DFT results

tetragonal TiZrCa₂O₆ (P4/mmm, #123) by DFT-PBEsol → bulk modulus 177 GPa
α-Sr₃P₂O₈ (R3̄m, #166) by PET-MAD-S 1.6 (machine-learned potential) → bulk modulus 97 GPa [expt.: bulk modulus = 89.5 GPa (powder, room-temperature synchrotron XRD in multianvil press to 20 GPa)]
hexagonal Co₆NbGe₆ (P6/mmm, #191) by MACE-MPA-0 (machine-learned potential) → bulk modulus 176 GPa
La2FeCoO6 (P-1) by MACE-MPA-0 (machine-learned potential) → bulk modulus 131 GPa
monoclinic SnGe₄Si₇ (Cm, #8) by SevenNet-0 (machine-learned potential) → bulk modulus 69 GPa
cubic cesium lead bromide (Pm3̄m, #221) by MACE-MPA-0 (machine-learned potential) → bulk modulus 21 GPa [expt.: CsPbBr3 (orange 3D perovskite, Pnma): bulk modulus = 15 GPa (single crystal, high-pressure single-crystal XRD)]
NbSiC2 (P3m1), P3m1 order with 38% unlike pairs by PET-OMAD-S (machine-learned potential) → bulk modulus 194 GPa
orthorhombic Ni₃Ru₃Ta₂ (Pmmm, #47) by PET-OMat-S (machine-learned potential) → bulk modulus 239 GPa
rock-salt tin monosulfide by DFT-r2SCAN → bulk modulus 59 GPa [expt.: SnS (alpha): bulk modulus = 36.6 GPa]
cubic gallium bismuthide (F4̄3m, #216), constrained to the GaSb lattice by PBE+D3 → bulk modulus 63 GPa
In2Ga3As5 (C2) by r²SCAN+SOC → bulk modulus 66 GPa
tetragonal Al₅In₂N₇ (I4̄m2, #119) by PET-OMat-S (machine-learned potential) → bulk modulus 168 GPa